Calculations on the barium hafnium telluride Ba2HfTe4 in I4/mmm (+0.8% (001) biaxial strain) with PBEsol yield a lattice parameter along the a axis of 5.534 angstrom, a c-axis lattice parameter of 17.16 angstrom, a mass density of 6.090 g/cm3, an average distance from each atom to its closest neighbor of 2.962 angstrom, a shortest Te nearest-neighbour distance of 2.767 angstrom and a maximum first-shell Te–neighbour separation r_max of 2.872 angstrom. Calculations on CdHg2Zn3O6 in Cm (+3% biaxial strain in the (100) plane) with PBEsol yield a lattice parameter along the a axis of 18.08 angstrom, a unit-cell parameter b of 3.450 angstrom, a c-axis lattice parameter of 5.579 angstrom, a mass density of 7.689 g/cm3, an average distance from each atom to its closest neighbor of 2.048 angstrom and a shortest Cd nearest-neighbour distance of 2.165 angstrom. With PBEsol, we obtain for the strontium hafnium zirconium nitride Sr2HfZrN4 in C2/m a lattice parameter along the a axis of 11.90 angstrom, a unit-cell parameter b of 3.334 angstrom, a c-axis lattice parameter of 5.775 angstrom, a mass density of 7.362 g/cm3, an average distance from each atom to its closest neighbor of 2.335 angstrom and a β (conventional cell) of 99.31 °. With PBE, we obtain for Ba2BiTaO6 in R-3 (+1% biaxial strain in the (0001) plane) a lattice parameter along the a axis of 6.216 angstrom, a c-axis lattice parameter of 14.73 angstrom, a mass density of 7.687 g/cm3, an average distance from each atom to its closest neighbor of 2.208 angstrom, a shortest Ta nearest-neighbour distance of 2.019 angstrom and a maximum first-shell Ta–neighbour separation r_max of 2.019 angstrom. Calculations on the scandium cobalt boride Sc2Co21B6 in Fm-3m with PBE yield a lattice parameter along the a axis of 10.54 angstrom. Experiment gives it a = 10.546 Å (Cr23C6 type (tau)). Calculations on the magnesium gold bismuth antimonide Mg4AuBi2Sb3 in Pm with PBE yield a lattice parameter along the a axis of 7.433 angstrom, a unit-cell parameter b of 4.770 angstrom, a c-axis lattice parameter of 8.745 angstrom, a mass density of 5.783 g/cm3, an average distance from each atom to its closest neighbor of 2.828 angstrom and a β (conventional cell) of 93.92 °. Calculations on AlB5N5P in P3m1 (under 6 GPa) with PBE+D3(BJ) yield a lattice parameter along the a axis of 2.624 angstrom, a c-axis lattice parameter of 17.12 angstrom, a mass density of 2.960 g/cm3, an average distance from each atom to its closest neighbor of 1.605 angstrom, a shortest B nearest-neighbour distance of 1.515 angstrom and a maximum first-shell B–neighbour separation r_max of 1.800 angstrom. With PBEsol, we obtain for the calcium yttrium chromium oxide CaY2CrO6 in R-3 (under 12 GPa) a lattice parameter along the a axis of 5.569 angstrom, a c-axis lattice parameter of 12.76 angstrom, a mass density of 5.320 g/cm3, an average distance from each atom to its closest neighbor of 1.968 angstrom, a shortest Ca nearest-neighbour distance of 2.191 angstrom and a maximum first-shell Ca–neighbour separation r_max of 2.191 angstrom. With PBEsol, we obtain for Ge3Si11 in Imm2 (uniaxial [100] strain of +1.5%) a lattice parameter along the a axis of 3.934 angstrom, a unit-cell parameter b of 3.873 angstrom, a c-axis lattice parameter of 38.09 angstrom, a mass density of 3.014 g/cm3, an average distance from each atom to its closest neighbor of 2.370 angstrom and a shortest Si nearest-neighbour distance of 2.359 angstrom. With PBE, we obtain for intermetallic Ru3Ni in Cmc21 a lattice parameter along the a axis of 8.488 angstrom, a unit-cell parameter b of 5.329 angstrom, a c-axis lattice parameter of 4.651 angstrom, a mass density of 11.43 g/cm3, an average distance from each atom to its closest neighbor of 2.618 angstrom and a shortest Ni nearest-neighbour distance of 2.621 angstrom. Calculations on the cobalt nickel silicide CoNi3Si2 in P21/m (+3.6% (001) biaxial strain) with PBEsol yield a lattice parameter along the a axis of 5.126 angstrom, a unit-cell parameter b of 3.783 angstrom, a c-axis lattice parameter of 6.793 angstrom, a mass density of 7.342 g/cm3, an average distance from each atom to its closest neighbor of 2.269 angstrom and a shortest Si nearest-neighbour distance of 2.236 angstrom. Calculations on the neodymium bismuth oxide Nd2BiO2 in I4/mmm (+2% (001) biaxial strain) with PBEsol yield a lattice parameter along the a axis of 4.006 angstrom, a c-axis lattice parameter of 13.37 angstrom, a mass density of 8.194 g/cm3, an average distance from each atom to its closest neighbor of 2.555 angstrom, a shortest Nd nearest-neighbour distance of 2.293 angstrom and a maximum first-shell Nd–neighbour separation r_max of 2.293 angstrom. In experiments on unstrained Nd2BiO2 (I4/mmm), a = 3.993 Å (powder). With PBE+U, we obtain for EuRh2Zn10 in Cmcm a lattice parameter along the a axis of 9.009 angstrom, a unit-cell parameter b of 10.59 angstrom and a c-axis lattice parameter of 8.931 angstrom. Calculations on AlB2-type MgB2 in P6/mmm (+3% uniaxial strain along [1-100]) with PBE yield a lattice parameter along the a axis of 3.141 angstrom, a c-axis lattice parameter of 3.509 angstrom, a mass density of 2.589 g/cm3, an average distance from each atom to its closest neighbor of 2.029 angstrom, a shortest Mg nearest-neighbour distance of 2.497 angstrom and a maximum first-shell Mg–neighbour separation r_max of 2.543 angstrom. In the lab, unstrained MgB2 (AlB2 type, P6/mmm) shows a density of 2.62 g/cm³ (powder, directly measured). In the lab, unstrained MgB2 (hexagonal AlB2-type, P6/mmm) shows a = 3.086, c = 3.524 Å (ceramic, X-ray diffraction). With PBEsol, we obtain for SiO2 in Imma a lattice parameter along the a axis of 5.271 angstrom, a unit-cell parameter b of 9.565 angstrom, a c-axis lattice parameter of 8.937 angstrom, a mass density of 1.772 g/cm3, an average distance from each atom to its closest neighbor of 1.612 angstrom and a closest interatomic contact involving silicon of 1.606 angstrom. Experiment gives SiO2 (phase not stated) a density of 2.6 g/cm³ (298 K). With PBEsol, we obtain for zinc-blende FeN in F-43m a lattice parameter along the a axis of 4.187 angstrom, a mass density of 6.320 g/cm3, an average distance from each atom to its closest neighbor of 1.813 angstrom, a shortest Fe nearest-neighbour distance of 1.813 angstrom and a maximum first-shell Fe–neighbour separation r_max of 1.813 angstrom. Experimentally, FeN (F-43m) has a = 4.307 Å (zincblende). Calculations on Ga6P3As2Sb in Cm (-1% (010) biaxial strain) with PBEsol yield a lattice parameter along the a axis of 13.07 angstrom, a unit-cell parameter b of 4.000 angstrom, a c-axis lattice parameter of 11.13 angstrom, a mass density of 4.942 g/cm3, an average distance from each atom to its closest neighbor of 2.379 angstrom and a shortest P nearest-neighbour distance of 2.328 angstrom. Calculations on intermetallic Fe5Co2Ni3 in P4/mmm with PBE yield a lattice parameter along the a axis of 2.532 angstrom, a c-axis lattice parameter of 17.70 angstrom, a mass density of 8.390 g/cm3 and an average distance from each atom to its closest neighbor of 2.515 angstrom. With PBE, we obtain for TaNbCN in P3m1 a lattice parameter along the a axis of 3.004 angstrom, a c-axis lattice parameter of 5.746 angstrom, a mass density of 11.09 g/cm3 and an average distance from each atom to its closest neighbor of 2.245 angstrom. With PBE, we obtain for the magnesium zinc oxide MgZn5O6 in P-4m2 a lattice parameter along the a axis of 3.273 angstrom, a c-axis lattice parameter of 13.81 angstrom, a mass density of 5.021 g/cm3, an average distance from each atom to its closest neighbor of 1.998 angstrom, a shortest Zn nearest-neighbour distance of 2.002 angstrom and a maximum first-shell Zn–neighbour separation r_max of 2.006 angstrom. Calculations on the lanthanum nickel arsenide LaNi2As2 in P4/nmm with PBE yield a lattice parameter along the a axis of 4.273 angstrom, a c-axis lattice parameter of 9.487 angstrom, a mass density of 7.787 g/cm3, an average distance from each atom to its closest neighbor of 2.573 angstrom, a shortest Ni nearest-neighbour distance of 2.406 angstrom and a maximum first-shell Ni–neighbour separation r_max of 2.457 angstrom. Experiment gives it c = 9.47 Å (tetragonal CaBe2Ge2-type, diffraction). With r2SCAN, we obtain for Ga4P2AsSb in Amm2 (+1.5% uniaxial strain along [100]) a lattice parameter along the a axis of 4.072 angstrom, a unit-cell parameter b of 8.025 angstrom, a c-axis lattice parameter of 11.30 angstrom, a mass density of 4.835 g/cm3, an average distance from each atom to its closest neighbor of 2.426 angstrom and a shortest Sb nearest-neighbour distance of 2.564 angstrom. With LDA, we obtain for a two-dimensional crystal of magnesium tin oxide MgSn2O3 (uniaxially strained by +4% along a shortest lattice vector) a lattice parameter along the a axis of 5.604 angstrom, a unit-cell parameter b of 16.09 angstrom, an average distance from each atom to its closest neighbor of 2.053 angstrom, an out-of-plane distance between the outermost atoms of 2.321 angstrom, a shortest O nearest-neighbour distance of 1.972 angstrom and a maximum first-shell O–neighbour separation r_max of 2.257 angstrom. Calculations on NbMoS3 in P21/m with r2SCAN yield a lattice parameter along the a axis of 6.228 angstrom, a unit-cell parameter b of 3.282 angstrom, a c-axis lattice parameter of 8.739 angstrom, a mass density of 5.457 g/cm3, an average distance from each atom to its closest neighbor of 2.422 angstrom and a β (conventional cell) of 103.8 °. With r2SCAN, we obtain for the yttrium scandium indium nitride YScIn2N4 in Cm (+2% (100) biaxial strain) a lattice parameter along the a axis of 10.89 angstrom, a unit-cell parameter b of 3.394 angstrom, a c-axis lattice parameter of 5.825 angstrom, a mass density of 6.562 g/cm3, an average distance from each atom to its closest neighbor of 2.311 angstrom and a shortest N nearest-neighbour distance of 2.231 angstrom. Calculations on Sc3In2N5 in R-3m (-1% uniaxial strain along [0001]) with PBEsol yield a lattice parameter along the a axis of 3.228 angstrom, a c-axis lattice parameter of 38.79 angstrom, a mass density of 6.183 g/cm3, an average distance from each atom to its closest neighbor of 2.258 angstrom, a shortest In nearest-neighbour distance of 2.301 angstrom and a maximum first-shell In–neighbour separation r_max of 2.303 angstrom. With PBEsol, we obtain for the tantalum vanadium nitride TaVN2 in P3m1 a lattice parameter along the a axis of 3.059 angstrom, a c-axis lattice parameter of 5.727 angstrom, a mass density of 9.299 g/cm3, an average distance from each atom to its closest neighbor of 1.894 angstrom, a shortest Ta nearest-neighbour distance of 1.993 angstrom and a maximum first-shell Ta–neighbour separation r_max of 2.105 angstrom. With LDA, we obtain for the titanium niobium aluminum carbide TiNbAlC in P-3m1 (uniaxial [1-100] strain of -1.2%) a lattice parameter along the a axis of 3.021 angstrom, a c-axis lattice parameter of 13.69 angstrom, a mass density of 5.481 g/cm3, an average distance from each atom to its closest neighbor of 2.288 angstrom, a shortest Nb nearest-neighbour distance of 2.139 angstrom and a maximum first-shell Nb–neighbour separation r_max of 2.149 angstrom. Calculations on intermetallic Ru2FeNi in C2/m (+1.2% (001) biaxial strain) with PBEsol yield a lattice parameter along the a axis of 8.526 angstrom, a unit-cell parameter b of 2.623 angstrom, a c-axis lattice parameter of 4.482 angstrom, a mass density of 10.69 g/cm3, an average distance from each atom to its closest neighbor of 2.556 angstrom and a shortest Fe nearest-neighbour distance of 2.552 angstrom. Calculations on the titanium vanadium niobium oxide TiV2NbO8 in C2/m with PBE yield a lattice parameter along the a axis of 9.342 angstrom, a unit-cell parameter b of 5.918 angstrom, a c-axis lattice parameter of 4.673 angstrom, a mass density of 4.765 g/cm3, an average distance from each atom to its closest neighbor of 1.962 angstrom and a β (conventional cell) of 90.35 °. Calculations on the yttrium ruthenium silicide YRu3Si2 in P6/mmm (-2% (0001) biaxial strain) with PBEsol yield a lattice parameter along the a axis of 5.381 angstrom, a c-axis lattice parameter of 3.695 angstrom, a mass density of 8.032 g/cm3, an average distance from each atom to its closest neighbor of 2.529 angstrom, a shortest Si nearest-neighbour distance of 2.414 angstrom and a maximum first-shell Si–neighbour separation r_max of 2.414 angstrom. Calculations on the yttrium scandium gallium nitride Y6ScGaN8 in P2/m (-1.2% (001) biaxial strain) with PBEsol yield a lattice parameter along the a axis of 5.795 angstrom, a unit-cell parameter b of 3.307 angstrom, a c-axis lattice parameter of 11.09 angstrom, a mass density of 6.019 g/cm3, an average distance from each atom to its closest neighbor of 2.322 angstrom and a shortest N nearest-neighbour distance of 2.226 angstrom.